PET-OMat-S (machine-learned potential) run on trigonal Cd1 Pb1 Se2 (P3m1, no. 156), on the lattice of CdHgSe2 finished: lowest optical phonon at the zone centre (negative if imaginary) = -25.46 cm⁻¹
PET-OMAD-S+D3(BJ) (machine-learned potential) run on InSb3S6 (R3m) finished: lowest optical phonon at the zone centre (negative if imaginary) = 29.27 cm⁻¹
DFT (PBE) run on trigonal ordered ZnS₀.₅Se₀.₅ (P3m1, no. 156) finished: lowest optical phonon at the zone centre (negative if imaginary) = 45.32 cm⁻¹, mean electronic relative permittivity = 6.577
PET-OMAD-S (machine-learned potential) run on trigonal C1 Ge1 Sn4 (P3m1, no. 156) finished: lowest optical phonon at the zone centre (negative if imaginary) = 27.01 cm⁻¹
MACE-MPA-0 (machine-learned potential) run on tetragonal Ni1 Pt3 Si4 (I4mm, no. 107) finished: lowest optical phonon at the zone centre (negative if imaginary) = 66.84 cm⁻¹
DFT (PBE) run on GeSi3 (Imm2), +1.5% biaxial strain in the (010) plane finished: lowest optical phonon at the zone centre (negative if imaginary) = 80.16 cm⁻¹
r2SCAN meta-GGA run on TiO2 (Pnma), +2.25% shear strain between [100] and [010] finished: lowest optical phonon at the zone centre (negative if imaginary) = 30.19 cm⁻¹, mean electronic relative permittivity = 3.998, long-wavelength refractive index (mean over directions) = 2.000 [expt.: unstrained TiO2 (P42/mnm): electronic permittivity = 6.34 (average over crystal directions); unstrained TiO2 (anatase, I41/amd): refractive index = 2.52 (mean index)]
vdW-DF run on tetragonal As1 Bi1 In2 (P4̄m2, no. 115) finished: lowest optical phonon at the zone centre (negative if imaginary) = 21.22 cm⁻¹
CHGNet 0.3.0 (machine-learned potential) run on Na2VOsO6 (R-3) finished: lowest optical phonon at the zone centre (negative if imaginary) = 30.85 cm⁻¹
PET-MAD-S 1.6+D3(BJ) (machine-learned potential) run on trigonal ordered In₀.₂₅Ga₀.₇₅Se (P3m1, no. 156) finished: lowest optical phonon at the zone centre (negative if imaginary) = 12.53 cm⁻¹
DFT (PBE) run on Ga3AlP2As2 (Cm), +1.5% uniaxial strain along [001] finished: lowest optical phonon at the zone centre (negative if imaginary) = 65.57 cm⁻¹
DFT (PBEsol) run on cubic Hf3 N4 (I4̄3d, no. 220) finished: lowest optical phonon at the zone centre (negative if imaginary) = 60.72 cm⁻¹, mean electronic relative permittivity = 6.601, long-wavelength refractive index (mean over directions) = 2.569, birefringence (extraordinary less ordinary index) = 0.000
MACE-MPA-0 (machine-learned potential) run on PtCoB2 (Pmn21) finished: lowest optical phonon at the zone centre (negative if imaginary) = 70.95 cm⁻¹
Stillinger-Weber (force field) run on HgZnS2 (P3m1), +0.8% uniaxial strain along [0001] finished: lowest optical phonon at the zone centre (negative if imaginary) = 71.10 cm⁻¹
MACE-MPA-0 (machine-learned potential) run on monoclinic Ge1 O6 S2 (P2₁/c, no. 14) finished: lowest optical phonon at the zone centre (negative if imaginary) = 81.45 cm⁻¹
DFT (PBEsol) run on orthorhombic K1 Rb1 Se3 (Cmc2₁, no. 36) finished: lowest optical phonon at the zone centre (negative if imaginary) = 43.47 cm⁻¹
MACE-MPA-0 (machine-learned potential) run on cubic O6 Pb1 Sr1 Ti2 (Fm3̄m, no. 225), on the lattice of BaSrTi2O6 finished: lowest optical phonon at the zone centre (negative if imaginary) = -185.3 cm⁻¹
PET-MAD-S 1.6 (machine-learned potential) run on B20 CoSi, -3% biaxial strain in the (001) plane finished: lowest optical phonon at the zone centre (negative if imaginary) = 198.9 cm⁻¹
PET-OMAD-S (machine-learned potential) run on rhombohedral In1 Li1 O2 (R3̄m, no. 166) finished: lowest optical phonon at the zone centre (negative if imaginary) = 122.7 cm⁻¹
SevenNet-l3i5 (machine-learned potential) run on hexagonal ordered Sn₁.₅Ge₁.₅N₄ (P6̄, no. 174) finished: lowest optical phonon at the zone centre (negative if imaginary) = -40.51 cm⁻¹
DFT (PBEsol) run on tetragonal ordered Cd₀.₅Zn₀.₅S (P4̄m2, no. 115) finished: lowest optical phonon at the zone centre (negative if imaginary) = 61.84 cm⁻¹, mean electronic relative permittivity = 6.271
SevenNet-l3i5 (machine-learned potential) run on cubic ordered Cd₀.₅Zn₀.₅Ga₂O₄ (F4̄3m, no. 216) finished: lowest optical phonon at the zone centre (negative if imaginary) = 113.2 cm⁻¹
MACE-MPA-0 (machine-learned potential) run on trigonal Pb2 Se3 Sn1 (P3̄m1, no. 164) finished: lowest optical phonon at the zone centre (negative if imaginary) = 37.62 cm⁻¹
PBE+D3(BJ) run on orthorhombic B5 In1 N3 P3 (Amm2, no. 38) finished: lowest optical phonon at the zone centre (negative if imaginary) = -250.5 cm⁻¹